When Cu2CdO2 (P4_12_12, No. 92) is calculated with DFT-HSE06, the calculated direct band gap is 1.30 eV, the crystallographic density Dx is 6.35 g/cm³ and the energy above the convex hull of competing phases is 27 meV per atom.

When Cs2KP7 (Cm, No. 8) is calculated with DFT-r2SCAN, the clamped-ion permittivity ε∞ computed with the r2SCAN functional is 4.25.

When Li4YbAs2 (R-3m, No. 166) is calculated with r²SCAN+rVV10, the incompressibility is 44 GPa.

When Rb3Mn2Pd2F12 (Pmm2, No. 25) is calculated with r²SCAN+U, the heat of formation is -2.50 eV per atom.

When Gd2AlBC2 (R-3m) is calculated with DFT-r2SCAN, the crystallographic density Dx is 7.28 g/cm³, the energy above the convex hull of competing phases is 157 meV per atom, the cohesive energy is 5.85 eV per atom and the DOS at EF is 0.24 per eV per atom.

We ran DFT-PBE on Cu3Si2S6 (P1, No. 1) (no spin) and found that its heat of formation is -0.44 eV per atom.

We ran DFT-r2SCAN on Re4OsPd3 (P-6m2, No. 187) and found that its crystallographic density Dx is 17.79 g/cm³, its cohesive energy is 6.35 eV per atom and its DOS at EF is 1.12 per eV per atom.

We ran r²SCANh on defect chalcopyrite zinc aluminum selenide and found that its V/N is 24.1 A^3/atom. Measurements on it find a volume of 23.58 Å³/atom (diffraction).

We ran DFT-r2SCAN on La2V2As2O3 (I4/mmm, No. 139) and found that its heat of formation is -2.38 eV per atom.

We ran DFT-r2SCAN on hexagonal CsMnF3 (P63/mmc) and found that its maximum magnetic moment on an individual atom is 4.26 Bohr magnetons, its magnetisation μ0M is 0.00 T and its ferromagnetic stabilization energy relative to the lowest competing magnetic order is -29 meV per magnetic atom. As measured, CsMnF3 (Pm-3m) has an ordered moment of 4.77 μB (for Mn, 10 K, neutron powder diffraction).

We ran DFT-r2SCAN on MnNiGe (P-62m, No. 189) and found that its heat of formation is -0.33 eV per atom.

We ran DFT-PBE on ScNi2Ga (Fm-3m) and found that its heat of formation is -0.57 eV per atom.

When rubidium calcium hydride (RbCaH3) (Pm-3m, No. 221) is calculated with DFT-r2SCAN, the V/N is 18.4 A^3/atom. In the lab, RbCaH3 (Pm-3m) shows a volume of 18.80 Å³/atom (diffraction).

We ran rev-vdW-DF2 on 1T-germanium diiodide and found that its crystallographic density Dx is 5.06 g/cm³ and its energy above the convex hull of competing phases is -135 meV per atom.

We ran r²SCAN+U on sodium manganese dioxide (NaMnO2) (P2_1/c, No. 14) and found that its V/N is 11.1 A^3/atom. Measurements on NaMnO2 (C2/m) find a volume of 10.70 Å³/atom (diffraction).

When TlCrMo2O8 (P-3, No. 147) is calculated with DFT-r2SCAN, the crystallographic density Dx is 4.82 g/cm³, the energy above the convex hull of competing phases is 5 meV per atom and the cohesive energy is 5.36 eV per atom.

When Rb2HgSe2 (Ibam, No. 72) is calculated with r²SCAN+rVV10, the G-modulus is 7 GPa and the elastic modulus (E) is 19 GPa.

We ran DFT-r2SCAN on orthorhombic bismuth metasilicate (Cmc2_1, No. 36) and found that its calculated bandgap is 3.31 eV.

We ran DFT-r2SCAN on Ba2NbN3 (C2/c) and found that its crystallographic density Dx is 5.62 g/cm³ and its cohesive energy is 5.40 eV per atom.

When NaV2HSe2 (Amm2, No. 38) is calculated with r²SCAN+rVV10, the maximum magnetic moment on an individual atom is 1.67 Bohr magnetons and the magnetisation μ0M is 0.00 T.

We ran DFT-PBE on Cs2RbGdI6 (P31c, No. 159) and found that its heat of formation is -1.53 eV per atom.

When La5Co3Te4 (R-3m, No. 166) is calculated with DFT-r2SCAN, the V/N is 29.8 A^3/atom.

When Li5Ga2Al3O10 (C2/m, No. 12) is calculated with DFT-HSE06, the calculated direct band gap is 7.08 eV.

We ran r²SCAN+rVV10 on WMoSe4 (Pmma, No. 51) and found that its energy above the convex hull of competing phases is -1 meV per atom.

When La2WMoN6 (R3) is calculated with r²SCAN+rVV10, the heat of formation is -1.23 eV per atom.

We ran DFT-HSE06 on Sr4SiI4 (P21/m) and found that its calculated direct band gap is 0.98 eV.

When CuInCr4S8 (F-43m, No. 216) is calculated with DFT-r2SCAN, the maximum magnetic moment on an individual atom is 2.70 Bohr magnetons, the magnetisation μ0M is 0.00 T and the ferromagnetic stabilization energy relative to the lowest competing magnetic order is -3 meV per magnetic atom. In the lab, it shows an ordered moment of 2.54 μB (A-site ordered spinel (breathing pyrochlore), for Cr, 2 K, powder neutron diffraction).

We ran DFT-PBE on sodium peroxide (Na2O2) (Immm, No. 71) and found that its total magnetic moment per atom is 0.00 μB per atom.

When antimony trifluoride (SbF3) (R-3, No. 148) is calculated with DFT-PBE, the heat of formation is -2.29 eV per atom. Measurements on SbF3 (Ama2) find a formation enthalpy of -217.2 kcal/mol (298 K).

When rhenium heptafluoride (ReF7) (P-1, No. 2) (species: F2) is calculated with r²SCAN+rVV10, the decomposition energy per F2 released is 3.29 eV per molecule and the mass of F2 liberated in step 1 per unit mass of starting material is 6.0 %.

When perovskite CrPuO3 is calculated with r²SCAN+U, the heat of formation is -3.01 eV per atom.

When osmium dioxide (OsO2) (P2_1/c, No. 14) is calculated with DFT-r2SCAN, the crystallographic density Dx is 11.70 g/cm³, the energy above the convex hull of competing phases is 15 meV per atom, the cohesive energy is 5.63 eV per atom and the DOS at EF is 0.38 per eV per atom. In experiments on OsO2 (P42/mnm), the cohesive energy is 5.47 eV per atom (heats of formation). In experiments on OsO2 (rutile, P42/mnm), the density is 11.4 g/cm³.